BaCoO3 (Pm-3m) | r2SCAN | largest local moment: 2.39 Bohr magnetons | magnetization: 0.63 T | absolute DOS spin polarization at E_F: 56 % | FM stabilisation energy against the most favourable competing order: 24 meV per magnetic atom [lab value: BaCoO3 (hexagonal, chains of face-sharing CoO6 octahedra, P63/mmc): ordered moment 0.53 μB (for Co, neutron powder diffraction)]
MgFe10V6O24 (C2/m) | r2SCAN | modulus of rigidity: 57 GPa | Young's modulus E: 155 GPa
monoclinic NaRh2NbO6 (P21/m) | r2SCAN+rVV10 | net spin moment: 0.00 μ_B/atom
triclinic RhC2O5 (P1) | r2SCAN+rVV10 | mean atomic volume: 13.8 Å^3/atom